Calculated properties

[r2SCAN+D3(BJ)] monoclinic C2H6Hg2O6Te2 (space group C2/c, #15), at 6 GPa: average electron effective mass = 0.65 m_0
[r2SCAN meta-GGA] orthorhombic SrTiO3 (strontium titanate) (space group Amm2, #38), on the lattice of BaTiO3: average electron effective mass = 0.85 m_0 [experiment: SrTiO3 (Pm-3m): electron mass 1.5 mₑ (a cyclotron mass, at a low temperature, by quantum oscillations, on electron-doped single crystals)]
[DFT-LDA] monoclinic Sb1 Se2 (space group C2/m, #12), +1% biaxial strain in the (001) plane (remark: doubtful): average electron effective mass = 0.21 m_0
[SCAN+rVV10] Mg2Cd2ZnSe5 (space group R3m): average electron effective mass = 0.22 m_0
[r2SCAN+D3(BJ)] C2H10N2O5 (space group P21212), +0.8% biaxial strain in the (100) plane: average electron effective mass = 1.79 m_0
[r2SCAN-L] CsB3S5 (space group P1): average electron effective mass = 1.23 m_0
[WC] orthorhombic Mg1 Pb2 Se1 Te2 (space group Immm, #71): average electron effective mass = 0.23 m_0
[r2SCAN+D3(BJ)] H2TeAsF5 (space group P21): average electron effective mass = 1.02 m_0
[r2SCAN+rVV10] trigonal ordered Sc0.5In0.5N (space group P3m1, #156): average electron effective mass = 0.22 m_0
[DFT (PBEsol)] Cd4ZnS5 (space group R3m), +2.4% biaxial strain in the (0001) plane: average electron effective mass = 0.12 m_0
[r2SCAN meta-GGA] trigonal ordered Ba0.5Ca0.5AgAs (space group P-3m1, #164) (remark: doubtful: the gap is so narrow that the bands may be inverted): average electron effective mass = 0.03 m_0
[HSE06 hybrid DFT] trigonal Ca1 O6 Sn1 Te1 (space group P312, #149): average electron effective mass = 0.41 m_0
[r2SCAN-L] tetragonal Ba1 F1 Li1 Se1 (space group P4/nmm, #129): average electron effective mass = 0.66 m_0
[DFT-LDA] monoclinic SiF4 (silicon tetrafluoride) (space group C2/c, #15): average electron effective mass = 0.63 m_0
[r2SCAN+D4] C14H8Te2 (space group P21/c): average electron effective mass = 1.80 m_0
[HSE06 hybrid DFT] tetragonal Ge1 Mg1 Na2 S4 (space group I-42m, #121): average electron effective mass = 0.56 m_0
[DFT (PBEsol)] Al2Ga3N3As2 (space group C2), +3% biaxial strain in the (001) plane: average electron effective mass = 0.10 m_0
[r2SCAN+D4] BiAsSe3 (space group R3m): average electron effective mass = 0.21 m_0
[DFT-LDA] orthorhombic ordered MgSe0.125Te0.875 (space group Pmm2, #25), +1.5% uniaxial strain along [010]: average electron effective mass = 0.16 m_0
[WC] CsKAu2Cl8 (space group C2), +4.5% shear strain between [010] and [001] (remark: doubtful): average electron effective mass = 7.13 m_0
[DFT-LDA] TeAsBr (space group P3m1): average electron effective mass = 0.20 m_0
[DFT-LDA] triclinic C26H18Se2 (space group P-1, #2) (remark: doubtful): average electron effective mass = 8.96 m_0
[TASK] triclinic C28H26Si2 (space group P-1, #2) (remark: doubtful): average electron effective mass = 4.63 m_0
[GLLB-SC] orthorhombic C4H6I2N2Zn (space group Cmcm, #63), at 2 GPa (remark: doubtful): average electron effective mass = 1.95 m_0
[r2SCAN+D4] wurtzite gallium arsenide, +1.8% shear strain between [0001] and [1-100]: average electron effective mass = 0.06 m_0 [experiment: unstrained GaAs (phase not stated): electron mass 0.066 m_e (at Γ)]
[DFT (PBEsol)] Ca2HfTiO6 (space group I4/m), at 6 GPa (remark: doubtful): average electron effective mass = 1.04 m_0
[AM05] cubic Pb2ZnWO6 (lead zinc tungstate) (space group Fm-3m, #225): average electron effective mass = 1.32 m_0
[rev-vdW-DF2] 2H-WSe2 (space group P63/mmc), +3.38% shear strain between [11-20] and [1-100] (remark: doubtful): average electron effective mass = 0.49 m_0
[optB88-vdW] rhombohedral Bi1 La1 O6 Sn2 (space group R-3, #148), +0.5% uniaxial strain along [11-20]: average electron effective mass = 0.73 m_0
[DFT (PBEsol)] monoclinic Ca1 In2 O6 Si1 (space group Cc, #9): average electron effective mass = 0.34 m_0
[rev-vdW-DF2] CFN (space group Pmmn): average electron effective mass = 0.75 m_0
[DFT-LDA] monoclinic As2 C2 F12 N2 Te4 (space group P21/c, #14), at 2 GPa: average electron effective mass = 1.40 m_0